{"compound": "C4H6I2N2Zn", "space_group": "No. 63", "method": "DFT-LDA", "computed Eg (direct) [eV]": 3.719}
{"compound": "InGa5P2As4", "space_group": "P3m1", "method": "HSE06 hybrid DFT", "computed Eg (direct) [eV]": 0.949}
{"compound": "SrSe2", "space_group": "No. 62", "method": "HSE06 hybrid DFT", "remark": "doubtful: the k-mesh, or the interpolation on it, may be too coarse", "computed Eg (direct) [eV]": 0.597}
{"compound": "orthorhombic KCNS", "system": "[100] axis strained by +3%, remaining dimensions unchanged", "method": "HSE06@PBE", "computed Eg (direct) [eV]": 5.350}
{"compound": "C10H8ClN3", "space_group": "No. 2", "method": "DSH", "computed Eg (direct) [eV]": 5.407}
{"compound": "K2NiF4-type Ca2GeO4", "space_group": "I4/mmm", "system": "+0.5% uniaxial strain along [110]", "method": "r2SCAN meta-GGA", "computed Eg (direct) [eV]": 4.414}
{"compound": "InCuTiCl6", "space_group": "No. 149", "system": "-1.5% biaxial strain parallel to (0001)", "method": "r²SCAN0", "computed Eg (direct) [eV]": 2.377}
{"compound": "Ca3Lu3As2PS3", "space_group": "Cm", "method": "ωB97X", "computed Eg (direct) [eV]": 6.310}
{"compound": "1T-HfSe2", "space_group": "No. 164", "method": "rev-vdW-DF2", "computed Eg (direct) [eV]": 1.389, "measured": "smallest direct gap 2.02 eV (1T, reflectivity)"}
{"compound": "Zr4Fe2Pt2SbAs3", "space_group": "No. 5", "system": "-4.5% biaxial strain parallel to (100)", "method": "HSE06 hybrid DFT", "computed Eg (direct) [eV]": 1.917}
{"compound": "Sn3PtS6Se2", "space_group": "No. 156", "method": "PBE0", "computed Eg (direct) [eV]": 2.851}
{"compound": "Ca2GeS4", "space_group": "No. 11", "system": "+2.4% uniaxial strain parallel to [001]", "method": "vdW-DF-cx", "computed Eg (direct) [eV]": 2.209}
{"compound": "C4H2N2O4", "space_group": "P21/c", "system": "at 6 GPa", "method": "r²SCAN+D3(BJ)", "computed Eg (direct) [eV]": 2.312}
{"compound": "C20Cl14N4", "space_group": "P-1", "system": "at 3 GPa", "method": "TPSSh", "computed Eg (direct) [eV]": 1.939}
{"compound": "rhombohedral Lu6MoO12", "method": "PBEsol0", "computed Eg (direct) [eV]": 4.435, "G_Hill [GPa]": 75.55, "isotropic Young's modulus in the Voigt–Reuss–Hill (VRH) scheme [GPa]": 197.6, "elastic stiffness constant C11 [GPa]": 265.3, "elastic stiffness constant C12 [GPa]": 140.6, "elastic stiffness constant C13 [GPa]": 106.4}
{"compound": "SiC2N4", "space_group": "No. 224", "system": "+2.4% biaxial strain parallel to (111)", "method": "evGW@r²SCAN", "computed Eg (direct) [eV]": 7.327, "median optical transition energy [eV]": 10.90}